Computed values

hybrid DFT (HSE06) gives monoclinic FeCaSrN2 (C2/m, no. 12) (ε_[100] = -2.25%, uniaxial) a net magnetic moment of 0.00 μB per atom.
DFT (LDA) predicts that tetragonal CoKF3 (P4/mmm, no. 123) (ε_[001] = -0.75%, uniaxial) has a net magnetic moment of 0.00 μB per atom.
DFT (r2SCAN) predicts that tetragonal RhCo4Ir3 (P4mm, no. 99) has a net magnetic moment of 1.14 μB per atom.
DFT (r2SCAN) predicts that tetragonal ordered Hf0.5Zr0.5TiCrRu (P-4m2, no. 115) (remark: doubtful) has a net magnetic moment of 0.44 μB per atom.
DFT-PBEsol predicts that tetragonal Co2B (I4/mcm, no. 140) (ε_[110] = -0.5%, uniaxial) has a net magnetic moment of 0.60 μB per atom. Measurements on unstrained Co2B (I4/mcm) find a saturation moment per atom of 0.507 μB (printed per 3d atom).
DFT (LDA) gives inverse Heusler CoFe2Si (ε_biax = +3% in the (001) plane, all other strains zero) a net magnetic moment of 1.20 μB per atom. As measured, unstrained CoFe2Si (F-43m) has a saturation moment per atom of 1.3 μB (polycrystal, 1.8 K, SQUID magnetometry).
hybrid DFT (HSE06) predicts that triclinic VSn2Te4 (P-1, no. 2) has a net magnetic moment of 0.00 μB per atom.
DFT (LDA) gives tetragonal Ni5Co3 (P4/mmm, no. 123) (at the lattice parameters of Co3Cu5) a net magnetic moment of 1.02 μB per atom.
DFT (r2SCAN) predicts that MoInO4 (Cmmm) has a net magnetic moment of 0.17 μB per atom.
r²SCAN+rVV10 predicts that tetragonal In4Fe3Mn (P4/mmm, no. 123) (remark: doubtful: it relaxed to a cell whose proportions differ from the given one's by over 8%) has a net magnetic moment of 1.47 μB per atom.
DFT (r2SCAN) gives orthorhombic Ru2VTi3Si4 (Amm2, no. 38) (ε_[010] = -1.5%, uniaxial) a net magnetic moment of 0.11 μB per atom.
hybrid DFT (HSE06) predicts that CoAl2SO8 (Cmmm) has a net magnetic moment of 0.08 μB per atom.
DFT-PBEsol predicts that rhombohedral PtMnS2 (R-3m, no. 166) (AFM, alternating (11-20) planes) has a net magnetic moment of 0.00 μB per atom.
DFT (r2SCAN) gives pyrochlore Lu2V2O7 (Fd-3m) a net magnetic moment of 0.18 μB per atom. As measured, it has a net moment of 0.176 μB/atom (at 5 K, by magnetisation measurements, on a polycrystal).
HISS predicts that Fe7InAl4 (P-3m1) has a net magnetic moment of 1.55 μB per atom.
BEEF-vdW gives tetragonal Al8IrNiFe6 (I4/mmm, no. 139) (remark: doubtful) a net magnetic moment of 0.20 μB per atom.
hybrid DFT (HSE06) predicts that trigonal MoLi2F6 (P312, no. 149) ((0001) biaxial strain, ε = -1%) has a net magnetic moment of 0.22 μB per atom.
DFT (LDA) predicts that FeRu3 (I4/mmm) has a net magnetic moment of 0.00 μB per atom.
BEEF-vdW predicts that monoclinic Ni8CoFe2 (C2/m, no. 12) has a net magnetic moment of 1.06 μB per atom.
DFT (r2SCAN) predicts that monoclinic Pt3Cu3Co2 (Pm, no. 6) has a net magnetic moment of 0.58 μB per atom.
GAM gives tetragonal AlPu3 (P4mm, no. 99) ((001) biaxial strain, ε = +2.4%) a net magnetic moment of 0.00 μB per atom.
mTASK predicts that monoclinic C4H12CuN2O4 (P21/c, no. 14) (external pressure of 1 GPa) (remark: doubtful: the run may have ended in a false, metastable or unconverged electronic or spin state) has a net magnetic moment of 0.04 μB per atom.
DFT (LDA) gives cubic AlVIr2 (Fm-3m, no. 225) a net magnetic moment of 0.43 μB per atom.
DFT-PBEsol gives cubic VMnBa2O6 (Fm-3m, no. 225) (external pressure of 10 GPa) a net magnetic moment of 0.21 μB per atom.
DFT-PBEsol predicts that tetragonal GaFeCr2N (P4/mmm, no. 123) ((001) biaxial strain, ε = +1.2%) has a net magnetic moment of 0.28 μB per atom.
optB86b-vdW gives tetragonal AlSnMn2 (P4/mmm, no. 123) a net magnetic moment of 1.12 μB per atom.
DFT (r2SCAN) gives tetragonal Fe4N3 (I4/mmm, no. 139) (AFM, alternating (110) planes) a net magnetic moment of 0.02 μB per atom.
DFT-PBEsol gives trigonal V2ErRb3O8 (P-3m1, no. 164) (at the lattice parameters of K3ErV2O8) a net magnetic moment of 0.21 μB per atom.
DFT (LDA) gives orthorhombic VTe (Cmcm, no. 63) (+2.4% strain along the [100] axis, no transverse cell relaxation) a net magnetic moment of 0.00 μB per atom.
r²SCAN+SOC predicts that EuCuSF (P4/nmm) has a net magnetic moment of 1.74 μB per atom.
GAM predicts that oxyvanite (V3O5) has a net magnetic moment of 0.62 μB per atom.
DFT (LDA) gives tetragonal IrSr2O4 (P4/mmm, no. 123) a net magnetic moment of 0.00 μB per atom. In experiments on IrSr2O4 (I41/acd), the saturation moment per atom is 0.0071 μB (polycrystal, 5 K, weak ferromagnet, value at 70 kOe, magnetometry).